How well do first-principles methods describe Heusler HoPd2Sn?

Volume
- calculated, DFT-r2SCAN: 18.93 Å³/atom
- measured: 18.84 Å³/atom (diffraction)